Within r2SCAN+rVV10, In$_2$NP [Pmc2$_1$, orthorhombic] (+2% uniaxial deformation along [100]) is found to have a calculated band gap of 0.00 eV.

monoclinic HfO2 [P21/c] (-1.5% biaxial strain in the (100) plane, other dimensions held) was studied in LDA (VWN), where its calculated band gap equals 3.83 eV. In the lab, unstrained HfO2 (monoclinic, P21/c) shows a band gap of 5.7 eV.

Within rev-vdW-DF2, CrTaS$_2$Se$_2$ [P3m1, trigonal] ((0001)-plane biaxial strain: -1.5%) is found to have a calculated band gap of 0.00 eV.

ordered CdSe$_{0.5}$Te$_{0.5}$ [R3m, rhombohedral] was studied in AM05 (remark: doubtful: the gap is so narrow that the bands may be crossed or inverted), where its calculated band gap equals 0.13 eV.

Within HSE06 hybrid DFT, Sn5SiC6 [P31m] is found to have a calculated band gap of 2.38 eV.

Within DFT (PBEsol), ScGa$_3$O$_6$ [Cm, monoclinic] is found to have a calculated band gap of 2.75 eV.

MgSn$_2$GeO$_4$ [Cm, monoclinic] was studied in GLLB-SC, where its calculated band gap equals 3.06 eV.

Within DFT (PBE), CdSnO$_3$ (cadmium metastannate) [R32, rhombohedral] (cell parameters taken from ZnSnO$_3$) is found to have a calculated band gap of 0.97 eV. When unstrained CdSnO3 (perovskite) is measured, the band gap is 3.0 eV.

Within DFT (PBEsol), NiAuRuAl [Pmmm, orthorhombic] (at 9 GPa) is found to have a calculated band gap of 0.00 eV.

Within HSE06@PBE, ordered PbS$_{0.5}$Se$_{0.5}$ [R$\bar{3}$m, rhombohedral] is found to have a calculated band gap of 0.59 eV. As measured, PbS0.5Se0.5 (alloy, Fm-3m) has a band gap of 0.33 eV (300 K).

AlAsO4 [P3221] (on the lattice of AlPO4) was studied in HSE06 hybrid DFT, where its calculated band gap equals 5.75 eV.

Within DFT-LDA, Sr$_2$SnTiO$_6$ [I4/m, tetragonal] is found to have a calculated band gap of 3.02 eV.

BaSrSb [Imm2, orthorhombic] was studied in DFT (PBE), where its calculated band gap equals 0.00 eV.

FeSi-type RuSi [P213] was studied in GW (G0W0@PBE) (remark: doubtful: the step to a band edge, which was taken from another method's bands, may not hold here), where its calculated band gap equals 0.33 eV. In the lab, it shows a band gap of 0.31 eV (activated resistivity).

Within HSE03, ZnCl$_2$ (zinc dichloride) [R$\bar{3}$m, rhombohedral] is found to have a calculated band gap of 5.51 eV.

ordered ZnS$_{0.5}$Te$_{0.5}$ [P3m1, trigonal] ((11$\bar{2}$0)-plane biaxial strain: -2.25%) was studied in GW (G0W0@PBE), where its calculated band gap equals 1.08 eV. Experimentally, unstrained ZnS0.5Te0.5 (alloy) has a band gap of 2.36 eV.

ordered Ge$_{1.5}$Si$_{1.5}$N$_4$ [P$\bar{6}$, hexagonal] (at 15 GPa) was studied in HSE06@PBE, where its calculated band gap equals 5.19 eV.

ordered Hf$_{0.5}$Ti$_{0.5}$O$_2$ [P2$_1$/m, monoclinic] ((010)-plane biaxial strain: +2.4%) was studied in DFT (PBEsol), where its calculated band gap equals 3.21 eV. As measured, Hf0.5Ti0.5O2 (orthorhombic, Pbcn) has an optical gap of 3.42 eV (film, as deposited, indirect allowed transition, XPS Hf:Ti 0.48:0.52, optical absorption).

Within DFT (PBEsol), HfSi$_2$O$_6$ [C222, orthorhombic] (-2.4% biaxial strain parallel to (100), zero out-of-plane strain) is found to have a calculated band gap of 5.03 eV.

Zr$_5$CN$_4$ [R$\bar{3}$m, rhombohedral] (at 2 GPa) was studied in DFT-LDA, where its calculated band gap equals 0.00 eV.

MgCdZn2O4 [P3m1] (+2.25% biaxial strain in the (11-20) plane) was studied in WC, where its calculated band gap equals 0.38 eV.

Within PBE0@PBE, orthorhombic lanthanum indate ((001)-plane biaxial strain: +2%) is found to have a calculated band gap of 4.56 eV.

NaI (sodium iodide) [Fm$\bar{3}$m, cubic] ((001)-plane biaxial strain: +2.4%) was studied in GW (G0W0@LDA), where its calculated band gap equals 5.56 eV. As measured, unstrained NaI (Fm-3m) has a band gap of 5.9 eV (at an uncertain temperature).

ordered In$_{0.5}$Al$_{0.5}$As$_{0.5}$Sb$_{0.5}$ [R3m, rhombohedral] ((0001)-plane biaxial strain: -3.6%) was studied in PBE0, where its calculated band gap equals 1.22 eV.

Within DFT (PBE), spinel nickel cobaltite [Fd$\bar{3}$m, cubic] is found to have a calculated band gap of 0.00 eV.

w-boron nitride [P6$_3$mc, hexagonal] (uniaxial strain ∥ [0001]: +1.5%, transverse dimensions constant) was studied in r2SCAN meta-GGA, where its calculated band gap equals 5.72 eV. As measured, unstrained BN (h-BN, P63/mmc) has a band gap of 6.1 eV.

Within GLLB-SC, ordered In$_{0.75}$Al$_{0.25}$P$_{0.75}$As$_{0.25}$ [P3m1, trigonal] (+1.5% uniaxial deformation along [0001]) is found to have a calculated band gap of 1.15 eV.

β-germanium(IV) nitride was studied in DFT (PBE), where its calculated band gap equals 1.82 eV.

ordered W$_{0.5}$Mo$_{0.5}$S$_{1.25}$Se$_{0.75}$ [Pm, monoclinic] was studied in GFN1-xTB (tight binding), where its calculated band gap equals 1.38 eV.

Pt$_2$Al$_3$ [P$\bar{3}$m1, trigonal] (at 12 GPa) was studied in r2SCAN meta-GGA, where its calculated band gap equals 0.00 eV.

Ba$_2$LaSbO$_6$ [R$\bar{3}$, rhombohedral] was studied in GW (G0W0@PBEsol), where its calculated band gap equals 5.94 eV.

Within DFT (PBE), LaZn2Si2 [Imm2] is found to have a calculated band gap of 0.00 eV.